Computed values

CrTiCN (R3m), under 7.5 GPa by rSCAN -> volume per atom 9.2 Å3/atom
GaN (R3m) by GFN1-xTB (tight binding) -> volume per atom 12.9 Å3/atom; vs measured: GaN (P63mc): volume 11.52 Å³/atom (diffraction)
Sr$_{2}$Au$_{3}$Ge (R$\bar{3}$m) by HSEsol -> volume per atom 22.0 Å3/atom
SiS$_{2}$ (P3$_{2}$21), under 4.5 GPa by r²SCAN-L -> volume per atom 19.4 Å3/atom; vs measured: SiS2 (I-42d) at ambient pressure: volume 21.34 Å³/atom (diffraction)
PdNi2Ge4 (R-3m), +3% biaxial strain in the (0001) plane by DFT-PBEsol -> volume per atom 15.7 Å3/atom
Nb3Zn2In (P4/mmm) by r²SCAN+SOC -> volume per atom 17.0 Å3/atom
Rh$_{3}$Al$_{5}$ (P$\bar{6}$m2) by BEEF-vdW -> volume per atom 15.0 Å3/atom
AsPO4 (Cmcm) by PBEsol+D3 -> volume per atom 12.0 Å3/atom; vs measured: AsPO4 (Pnma): volume 12.71 Å³/atom (diffraction)
ZrPdCuSn (F-43m) by DFT-PBEsol -> volume per atom 16.9 Å3/atom
Be$_{2}$SnGeSb$_{2}$As$_{2}$ (C2) by DFT-HSE06 -> volume per atom 23.7 Å3/atom
YTeBr (P4/nmm) by MS2 -> volume per atom 27.4 Å3/atom
MgCd$_{4}$Se$_{5}$ (I$\bar{4}$m2) by DFT-r2SCAN -> volume per atom 28.3 Å3/atom
TlBiS$_{2}$ (R$\bar{3}$m), under 1 GPa by rev-vdW-DF2 -> volume per atom 27.0 Å3/atom; vs measured: TlBiS2 (R-3m) at ambient pressure: volume 26.59 Å³/atom (295 K, diffraction)
Sr$_{2}$CaAu$_{3}$Si$_{6}$ (C2/m) by DFT-r2SCAN -> volume per atom 21.3 Å3/atom
C$_{2}$F$_{6}$O$_{3}$ (P$\bar{1}$), under 4.5 GPa by HSE06+D3(BJ) -> volume per atom 10.2 Å3/atom; vs measured: C2F6O3 (P-1) at ambient pressure: volume 12.73 Å³/atom (diffraction)
HfScAu$_{8}$Zn$_{2}$ (P$\bar{1}$), under 1.5 GPa by DFT-HSE06 -> volume per atom 17.4 Å3/atom
KAgO$_{2}$ (C2/c), biaxial ε$_{∥}$ = +1%, (001) plane by DFT-r2SCAN -> volume per atom 20.0 Å3/atom
CaLaPdZn2 (Imm2), +2.4% biaxial strain in the (100) plane by DFT-HSE06 -> volume per atom 23.8 Å3/atom
LaCo$_{2}$Ga$_{5}$ (Immm) by SG4 -> volume per atom 16.4 Å3/atom
Ca$_{2}$SbI (R$\bar{3}$m) by DFT (LDA) -> volume per atom 32.1 Å3/atom
TaSb2 (I4/mmm) by DFT-PBEsol -> volume per atom 20.9 Å3/atom
RuNi$_{3}$Ge$_{2}$ (P4mm) by DFT (LDA) -> volume per atom 12.2 Å3/atom
Ta$_{2}$NbSn$_{3}$Se$_{6}$ (P$\bar{6}$2m) by N12 -> volume per atom 22.7 Å3/atom
LaCoNiAs$_{2}$ (F222) by DFT-HSE06 (remark: doubtful) -> volume per atom 17.7 Å3/atom
hexagonal InN by DFT-PBEsol -> volume per atom 15.5 Å3/atom; vs measured: volume 15.39 Å³/atom (diffraction)
HfNi$_{4}$ (I4/m) by r²SCAN-L -> volume per atom 12.5 Å3/atom
CuS (F$\bar{4}$3m) by DFT-HSE06 (remark: doubtful: it relaxed to a cell whose proportions differ from the given one's by over 8%) -> volume per atom 17.4 Å3/atom; vs measured: CuS (P63/mmc): volume 16.97 Å³/atom (diffraction)
W2Ru3Al3 (Amm2) by DFT-PBEsol -> volume per atom 14.2 Å3/atom
cubic perovskite BaFeO$_{3}$, biaxial ε$_{∥}$ = +2.4%, (111) plane by PET-OMat-S (machine-learned potential) -> volume per atom 13.5 Å3/atom; vs measured: unstrained BaFeO3 (R3m): volume 13.08 Å³/atom (293 K, diffraction)
L12 TiPd$_{3}$, biaxial ε$_{∥}$ = -0.75%, (111) plane by OFR2 -> volume per atom 14.4 Å3/atom; vs measured: unstrained TiPd3 (Pm-3m): volume 13.94 Å³/atom (diffraction)
TiGa (P4/mmm) by DFT-PBEsol -> volume per atom 16.6 Å3/atom
WSi$_{3}$O$_{8}$ (Immm) by DFT-r2SCAN -> volume per atom 8.7 Å3/atom